honeycomb lithium iridate
functional: r2SCAN+rVV10
calculated direct gap E_g,dir: 0.506 eV
expt.: band gap 0.34 eV (optical conductivity onset)